DFT results

IrSbTe [Pmn21] by r²SCAN+rVV10 -> average volume per atom 23 Å3/atom
MnPd3 [P63/mmc] by r2SCAN -> average volume per atom 15 Å3/atom; vs expt.: MnPd3 (I4/mmm): volume 14.83 Å³/atom (diffraction)
MgN4W2 [R-3m] by r2SCAN -> average volume per atom 10 Å3/atom
AsClZn2 [P41212] by r²SCAN+rVV10 -> average volume per atom 25 Å3/atom
Mo6NdSb2Te6 [R-3] by r2SCAN -> average volume per atom 25 Å3/atom
AuBa24O36Zr5 [P1] by r²SCAN0 -> average volume per atom 18 Å3/atom
F9LiSn2 [P-3c1] by r2SCAN -> average volume per atom 13 Å3/atom
Al2C3Cd4Nb4Ti2 [P-3m1] by r²SCAN+rVV10 -> average volume per atom 16 Å3/atom
As2GaInP2SnZn [P1] by r²SCAN+rVV10 -> average volume per atom 24 Å3/atom
PbZrO4 [Pc] by r2SCAN -> average volume per atom 13 Å3/atom
HfTiO4 [Pmma] by r²SCAN+U -> average volume per atom 13 Å3/atom
Li3Ta2VO6 [Cmcm] by r2SCAN -> average volume per atom 9 Å3/atom